DFT results

| formula | space group | system | theory | average volume per atom [Å³ per atom] | expt. |
|---|---|---|---|---|---|
| trigonal AgF<sub>6</sub>LiPb | No. 149 | - | AM05 | 15 | - |
| tetragonal Ag<sub>3</sub>Zr<sub>2</sub> | No. 129 | - | HSE06 | 19 | - |
| orthorhombic BrS | No. 41 | at 6 gigapascals | PBEsol+D3 | 21 | BrS (Aea2) at ambient pressure: volume = 30.02 Å³/atom (diffraction) |
| orthorhombic Co<sub>5</sub>Mo | No. 65 | - | MACE-MPA-0 (machine-learned potential) | 11 | - |
| GaAl5P5As | Cm | at 3 GPa | PBEsol | 20 | - |
| trigonal Al<sub>4</sub>AsB<sub>2</sub>N<sub>5</sub> | No. 156 | - | r²SCAN | 11 | - |
| In4PN2Sb | Pm | - | vdW-DF3-opt1 | 22 | - |
| rhombohedral MgN<sub>2</sub>V | No. 166 | - | MS1 | 9 | - |
| tetragonal CoFe<sub>2</sub>Ge | No. 123 | +1% biaxial strain parallel to (100) | r²SCAN | 12 | - |
| rhombohedral MgSe<sub>2</sub>Zn | No. 166 | +1% biaxial strain parallel to (0001) | PBEsol | 20 | - |
| tetragonal Pd<sub>4</sub>S (tetrapalladium sulfide) | No. 114 | - | r²SCAN | 15 | - |
| orthorhombic Cu<sub>2</sub>S<sub>3</sub>Si | No. 36 | +1.5% biaxial strain parallel to (010) | r²SCAN | 18 | - |
| tetragonal GaHf<sub>2</sub>In | No. 123 | - | WC | 19 | - |
| trigonal Ba<sub>3</sub>O<sub>9</sub>SrTa<sub>2</sub> | No. 164 | -2% biaxial strain parallel to (0001) | r²SCAN | 15 | unstrained Ba3O9SrTa2 (P63/mmc): volume = 16.34 Å³/atom (diffraction) |
| cubic NPPt | No. 198 | - | HSE06 | 12 | - |
| orthorhombic OSiSr<sub>3</sub> | No. 74 | - | r²SCAN | 26 | OSiSr3 (Pnma): volume = 25.54 Å³/atom (diffraction) |
| half-Heusler lithium magnesium nitride | - | - | r²SCAN | 10 | - |
| rhombohedral Na<sub>4</sub>P<sub>2</sub>Ra | No. 166 | -2% uniaxial strain parallel to [1-100] | r²SCAN+D3(BJ)+SOC | 25 | - |
| cubic F<sub>6</sub>WY | No. 225 | - | OFR2 | 18 | - |
| monoclinic BiSBr (bismuth sulfide bromide) | No. 11 | - | r²SCAN+D4+SOC | 31 | BiSBr (Pnma): volume = 26.00 Å³/atom (diffraction) |
| orthorhombic As<sub>3</sub>GaIn<sub>4</sub>P<sub>2</sub> | No. 44 | - | SevenNet-l3i5+D3(BJ) (machine-learned potential) | 26 | - |
| tetragonal CeIN | No. 129 | - | HSE06+D3(BJ) | 23 | - |
| rhombohedral MoO<sub>12</sub>Y<sub>6</sub> | No. 148 | - | r²SCAN | 13 | - |
| M'-type lutetium tantalate | - | +1.2% biaxial strain parallel to (100) | PET-OMat-S (machine-learned potential) | 13 | unstrained LuTaO4 (P2/c): volume = 11.92 Å³/atom (diffraction) |